DFT results

1. tetragonal V₂MoAl in No. 131: HSE06 theoretical band gap 0.00 eV
2. orthorhombic TaNbV in No. 74: LDA theoretical band gap 0.00 eV
3. HfV2O4 in Imma: MN12-SX net moment 0.00 μB/atom
4. Sr3Ti2GeO9 in P-3m1: MACE-MPA-0 (machine-learned potential) volume 11.9 Å³/atom
5. orthorhombic TaTi₃Mo₄ in No. 47: HISS (remark: doubtful: it relaxed to a cell whose proportions differ from the given one's by over 8%) volume 15.8 Å³/atom
6. hexagonal ordered ReSe₁.₅Te₀.₅ in No. 187: rVV10 (remark: without LO-TO splitting) top optical phonon 243 cm-1
7. monoclinic AgBS₂ in No. 15, -1% equibiaxial strain in (001): HSE06+D3 volume 19.5 Å³/atom
8. indium antimonide-IV in No. 63, under uniaxial strain of +2.4% in the [100] direction: r²SCAN volume 29.2 Å³/atom; vs experiment: unstrained InSb (F-43m): volume 34.12 Å³/atom (diffraction)
9. hexagonal Mo₂CuC in No. 194: r²SCAN volume 12.8 Å³/atom
10. monoclinic Cd₃In₂GaP₃Se₃ in No. 8, pressure: 2 GPa: HSE06 lattice constant a 7.131 Å, lattice constant b 12.36 Å, lattice constant c 7.298 Å, density 5.278 g/cm³, mean distance to the nearest neighbour 2.483 Å, shortest distance from Cd to its first shell of neighbours 2.514 Å
11. cubic ZrNbV₄ in No. 216: PET-OMAD-S (machine-learned potential) longitudinal speed of sound in a polycrystal 4.795 km/s, transverse speed of sound in a polycrystal 1.255 km/s, elastic Debye temperature 172.0 K
12. tetragonal ZrSnO₄ in No. 119, +2.4% equibiaxial strain in (001): B3PW91 theoretical band gap 4.94 eV